How well do first-principles methods describe C3H7NO2 (P212121)?

Volume: calculated: r2SCAN+rVV10 8.03 Å³/atom | expt.: 8.10 Å³/atom (23 K, diffraction); 8.10 Å³/atom (23 K, diffraction)